r²SCAN+rVV10 gives ScGaAl2N4 [P1] (remark: doubtful: it includes the strain energy of another functional's geometry) an energy measured from that of the Pm ordering with an unlike-pair fraction of 46% of -1.864 meV atom⁻¹. DFT-LDA predicts that WAs2 (tungsten diarsenide) [Cmc2_1] (uniaxial strain ∥ [001]: -1.5%, transverse dimensions constant) has an electronic DOS in a window of about ±0.2 eV centered on the Fermi energy of 0.214 states/eV per atom. MACE-MPA-0 (machine-learned potential) gives monoclinic fergusonite lutetium niobate a mean atomic volume of 12.2 Å³ per atom. HSE06 hybrid DFT gives cinnabar cadmium telluride (+3.6% shear deformation between [11-20] and [0001]) a theoretical bandgap of 0.86 eV. When unstrained CdTe (zincblende, F-43m) is measured, the band gap is 1.49 eV (298 K, direct). rVV10 gives C10H10Br2N2Pd [C2/m] (-3% biaxial strain in (100), no Poisson relaxation) (remark: doubtful) a directionally averaged hole effective mass (harmonic mean) of 2.775 m0. DFT (PBEsol) predicts that BaMnO3 (barium manganite) [P-3m1] (remark: not the ground state) has a maximum local spin moment of 2.588 Bohr magnetons. In experiments on BaMnO3 (P63/mmc), the ordered moment is 1.31 μB (for Mn, 1.7 K, neutron powder diffraction). PET-MAD-S 1.6 (machine-learned potential) gives InS (indium monosulfide) [Fm-3m] (external pressure of 1.5 GPa) a G_VRH of 26.15 GPa, a VRH Young's modulus of 68.16 GPa, an elastic tensor component C11 of 111.1 GPa, an elastic tensor component C12 of 31.16 GPa, an elastic tensor component C44 of 19.55 GPa and a Poisson's ratio (Voigt–Reuss–Hill average) of 0.303. DFT-LDA predicts that AlCo2Nb [Amm2] (in the unit cell of NbIrCo2) has an electronic DOS in a window of about ±0.2 eV centered on the Fermi energy of 0.776 states/eV per atom. WC gives AgF3K2 [P-3m1] an elastic tensor component C33 of 55.40 GPa, an elastic tensor component C44 of 13.43 GPa, a Poisson's ratio (Voigt–Reuss–Hill average) of 0.374, a polycrystalline longitudinal sound velocity of 3.898 km s⁻¹, a S-wave velocity of the polycrystalline material of 1.748 km s⁻¹ and an elastic Debye temperature θD of 227.8 K. r2SCAN meta-GGA predicts that CN3Ru2V2 [Cmmm] has a mean atomic volume of 9.4 Å³ per atom. HSE06 hybrid DFT predicts that As2Ba3Be3H3P [R3] (+0.8% equibiaxial strain in (10-10)) has a lattice parameter c of 15.05 Å, a crystal density of 4.759 g/cc, a ⟨dNN⟩ of 1.942 Å, a shortest bond length from H to its first coordination sphere of 1.456 Å, a distance from H to its farthest first-shell neighbor of 1.456 Å and an out-of-plane strain ε⊥ for the (10-10) orientation of -0.366 %. BEEF-vdW predicts that B4InN2Sb3 [R3m] has a mean atomic volume of 15.9 Å³ per atom. r2SCAN meta-GGA gives AuCsTe3U [Cmcm] a ΔHf of -1.01 eV atom⁻¹. DFT (PBEsol) gives Ag3Ga2Sr [P6/mmm] a lowest zone-center optical phonon frequency (negative if imaginary) of 60.28 cm-1. HSEsol predicts that LaCr2AlO6 [R3] (remark: not the ground state) has a bulk modulus K of 212 GPa. DFT (PBEsol) gives Ge2LaPd2Zr [P-3m1] an electronic DOS in a window of about ±0.2 eV centered on the Fermi energy of 0.520 states/eV per atom. r2SCAN meta-GGA gives Al3Ga2P5 [R3m] an effective mass of electrons of 0.35 m0. DFT-LDA predicts that BaCoBi2 [Cmcm] has a net magnetic moment μ of 0.05 μ_B/atom. OFR2 predicts that Co2Cu2O6Te [C2/m] has a theoretical bandgap of 0.45 eV. r2SCAN meta-GGA predicts that Fe2O9RuSr3 [P-3m1] (-0.5% equibiaxial strain in (11-20)) has a mean atomic volume of 11.7 Å³ per atom. r2SCAN meta-GGA gives FeHf2In [P4/mmm] a ΔHf of -0.12 eV atom⁻¹. WC predicts that Ga2AlP3 [Cm] (-1% biaxial strain in the (010) plane) (remark: doubtful) has an effective mass of electrons of 0.28 m0. WC gives Mg8SeTe7 [Fmm2] a directionally averaged hole effective mass (harmonic mean) of 0.734 m0. r2SCAN meta-GGA gives CdAs2 [I4122] (+0.8% biaxial strain in the (100) plane) a mean atomic volume of 25.6 Å³ per atom.